NiBa2Ge3 (space group #191)
functional: r²SCAN
volume per atom: 26 Å³/atom

MnLiCs2Cl6 (space group #136)
functional: PBE
volume per atom: 28 Å³/atom

testibiopalladite (PdSbTe)
functional: r²SCAN
volume per atom: 24 Å³/atom
measured: volume 23.27 Å³/atom (diffraction)

CrRb2F4 (space group #123)
functional: r2SCAN+U
volume per atom: 21 Å³/atom

PdCoRb2Cl6 (space group #123)
functional: r2SCAN+U+rVV10
volume per atom: 24 Å³/atom

SrFe2O4 (space group C2/m)
functional: r²SCAN
volume per atom: 14 Å³/atom
measured: SrFe2O4 (P21/c): volume 14.32 Å³/atom (diffraction)

AuCaNa (space group #216)
functional: r²SCAN
volume per atom: 29 Å³/atom

brizziite (sodium antimonate)
functional: optB86b-vdW
volume per atom: 13 Å³/atom
measured: volume 12.92 Å³/atom (diffraction)

Cs2YScO4 (space group Cmc21)
functional: PBE
volume per atom: 25 Å³/atom

BaFe2O4 (space group C2)
functional: PBE
volume per atom: 16 Å³/atom
measured: BaFe2O4 (Cmc21): volume 15.47 Å³/atom (diffraction)

Cs3AlH4I2 (space group P4/nbm)
functional: r²SCAN
volume per atom: 31 Å³/atom

SbNH3Cl5 (space group P1)
functional: optB86b-vdW
volume per atom: 20 Å³/atom

Tl3B2Cl9 (space group #2)
functional: r2SCAN+rVV10
volume per atom: 27 Å³/atom

AgYTe2 (space group #166)
functional: r²SCAN
volume per atom: 29 Å³/atom

TiThO4 (space group #88)
functional: HSE06
volume per atom: 13 Å³/atom

spinel VCo2O4
functional: r2SCAN+rVV10
volume per atom: 10 Å³/atom

SO2Cl2 (space group #13)
functional: rev-vdW-DF2
volume per atom: 22 Å³/atom

CuScGe (space group #160), no spin
functional: r²SCAN
volume per atom: 17 Å³/atom

TiCu2Br6 (space group #147)
functional: r²SCAN
volume per atom: 27 Å³/atom

manganese(II) bicarbonate (space group #15)
functional: r2SCAN+U+rVV10
volume per atom: 9 Å³/atom

EuIF (space group #62)
functional: r2SCAN+rVV10
volume per atom: 26 Å³/atom

Cu2Pt2Ir3Mn (space group #99)
functional: r²SCAN
volume per atom: 14 Å³/atom

Al5Ga3Cd4S16 (space group #82)
functional: r2SCANh
volume per atom: 23 Å³/atom

TiRbTe2 (space group #160)
functional: r²SCAN
volume per atom: 33 Å³/atom